Calculated properties

Within OFR2, Ba2TeO (P4/mmm) is found to have a volume of 33.6 Å³ per atom. Measurements on Ba2TeO (P4/nmm) find a volume of 31.49 Å³/atom (200 K, diffraction). Within HSE06 hybrid DFT, TiLi3KS4 (P-43m) is found to have a calculated band gap Eg of 3.93 eV. Within DFT (PBEsol), Al2GaP2Sb (I-4m2) (pressurized to 3 GPa) is found to have a lowest Γ-point phonon frequency excluding acoustic modes (imaginary reported as negative) of 65.09 cm⁻¹, a mean κ_lat (T = 300 K) of 21.02 W m-1 K-1, a lattice thermal conductivity perpendicular to the c axis at 300 K of 24.65 W m-1 K-1 and a mean κ_lat of the monoisotopic crystal at T = 300 K of 21.48 W m-1 K-1. Within DFT-LDA, CaMgTe2 (P4/mmm) (remark: doubtful: the gap is so narrow that the bands may be crossed or inverted) is found to have a calculated band gap Eg of 0.03 eV. Within DFT (PBEsol), FeAuF6 (R-3) (remark: without LO-TO splitting) is found to have a top zone-centre optical mode of 504 cm⁻¹. Within CAM-B3LYP, CdSiPBi (I212121) is found to have a calculated band gap Eg of 2.66 eV. CuRh2Ti (P4/mmm) was studied in vdW-DF3-opt1, where its D(E) averaged from about 0.2 eV below to about 0.2 eV above EF equals 0.915 states/eV per atom and its mean Fermi speed equals 2.738 10⁵ m/s. GaAgPt2 (P4/mmm) was studied in HSE06 hybrid DFT, where its D(E) averaged from about 0.4 eV below to about 0.4 eV above EF equals 0.186 states/eV per atom. InAlO2Cl2 (Pmm2) was studied in HSE06+BSE, where its ground-state direct-exciton binding energy equals 0.837 eV, its E_opt (first bright exciton) equals 4.362 eV and its index of refraction n at a wavelength of 589 nm accounting for electron-hole attraction equals 1.909. Al2Ga2As2PSb (P2) was studied in HSE06 hybrid DFT, where its calculated band gap Eg equals 1.14 eV. Within DFT (PBEsol), Cu3Ti-type SnCu3 (+3% shear deformation between [010] and [100]) is found to have a D(E) averaged from about 0.2 eV below to about 0.2 eV above EF of 0.266 states/eV per atom, an elastic strain energy of 2.506 meV per atom and a shear stress of 1.884 GPa. In2Pt2Ba (I4/mmm) was studied in DFT (PBEsol), where its intrinsic resistivity at 300 K equals 18.2 μΩ cm. Ag2Rh3Zn (P4/mmm) was studied in PET-OMat-S (machine-learned potential), where its G_Hill equals 49.97 GPa, its VRH Young's modulus equals 134.6 GPa, its stiffness matrix element C11 equals 213.9 GPa, its stiffness matrix element C12 equals 105.7 GPa, its stiffness matrix element C13 equals 129.5 GPa and its stiffness matrix element C33 equals 166.4 GPa. CaWO4 (I41/a) (-0.75% biaxial strain in the (001) plane) was studied in RS-DDH, where its calculated band gap Eg equals 6.67 eV. Within HISS, HgFe2Y3 (P4/mmm) (remark: not the ground state) is found to have a calculated band gap Eg of 0.00 eV. Y2LiC3O9F (P-6m2) was studied in DFT (PBEsol), where its bulk elastic modulus equals 115 GPa. Within EAM (force field), TaPt (P4/mmm) (remark: doubtful: it relaxed to a cell whose proportions differ from the given one's by over 8%; without LO-TO splitting) is found to have a top zone-centre optical mode of 136 cm⁻¹. Within HSEsol, Mg2NiAu4 (I4/mmm) is found to have a D(E) averaged from about 0.2 eV below to about 0.2 eV above EF of 0.227 states/eV per atom. Within r2SCAN meta-GGA, Cd5MgSe3Te3 (P3m1) is found to have a lowest Γ-point phonon frequency excluding acoustic modes (imaginary reported as negative) of 19.47 cm⁻¹, a mean κ_lat (T = 300 K) of 3.861 W m-1 K-1 and a mean κ_lat of the monoisotopic crystal at T = 300 K of 3.923 W m-1 K-1. Within GFN1-xTB (tight binding), BN (P-6m2) (-4.5% uniaxial strain along [1-100], other dimensions held) is found to have an elastic strain energy of 52.89 meV per atom and a uniaxial stress (tension positive) of -42.27 GPa. Within mBEEF, tetragonal CuSrO2 (+1.5% uniaxial deformation along [100]) is found to have a volume of 13.6 Å³ per atom. L10 FePt (P4/mmm) was studied in vdW-DF-cx, where its volume equals 13.6 Å³ per atom. In the lab, it shows a volume of 13.70 Å³/atom (diffraction). Ca2O2Cl3 (C2/m) was studied in HSE06 hybrid DFT, where its E_form equals -1.88 eV/atom. Within MACE-MPA-0 (machine-learned potential), ZnAuCuZr (F-43m) is found to have a lowest Γ-point phonon frequency excluding acoustic modes (imaginary reported as negative) of 95.13 cm⁻¹. Within DFT (PBEsol), silver zinc iodide (P-42m) is found to have a θD^el of 116.4 K. Within DFT (PBEsol), Be4Hg2S3Se3 (P3m1) is found to have a bulk elastic modulus of 71 GPa. Sr3Ra3Se2O4 (P-1) was studied in r2SCAN meta-GGA (remark: doubtful), where its hole conductivity effective mass (directional harmonic mean) equals 1.048 m_e. Within HSE06 hybrid DFT, TiAu3NaTe4 (P-43m) (remark: doubtful: it includes the strain energy of another functional's geometry) is found to have an E_form of -0.52 eV/atom. ordered Sc0.6Al0.4N (R-3m) (under biaxial strain of +2% in the (0001) plane) was studied in DFT (PBEsol) (remark: without LO-TO splitting), where its top zone-centre optical mode equals 706 cm⁻¹. L12 FePt3 (Pm-3m) (+1.5% uniaxial strain along [110]) was studied in HSE06 hybrid DFT (remark: not the ground state), where its D(E) averaged from about 0.2 eV below to about 0.2 eV above EF equals 0.339 states/eV per atom, its spin polarization near EF equals -21.70 %, its largest single-site spin moment (m_max) equals 3.857 Bohr magnetons, its elastic strain energy equals 2.947 meV per atom and its uniaxial stress (tension positive) equals 4.108 GPa. Measurements on unstrained FePt3 (Cu3Au type, Pm-3m) find an ordered moment of 3.3 μB (for Fe, atomically ordered, neutron diffraction). SnPb2SrTe4 (P2/m) was studied in r2SCAN meta-GGA (remark: doubtful), where its hole conductivity effective mass (directional harmonic mean) equals 0.105 m_e. Within PET-OMAD-S+D3(BJ) (machine-learned potential), InN (F-43m) (+2.4% biaxial strain in the (001) plane) is found to have a mean κ_lat (T = 300 K) of 96.40 W m-1 K-1, a lattice thermal conductivity perpendicular to the c axis at 300 K of 98.24 W m-1 K-1, a κL along the c axis at 300 K of 92.73 W m-1 K-1 and a mean κ_lat of the monoisotopic crystal at T = 300 K of 97.27 W m-1 K-1. Experimentally, unstrained InN (P63mc) has a thermal conductivity of 1.2 W/(cm K), or 120 W/(m K). Experimentally, unstrained InN (wurtzite, P63mc) has a thermal conductivity of 1 W/(cm K) (300 K).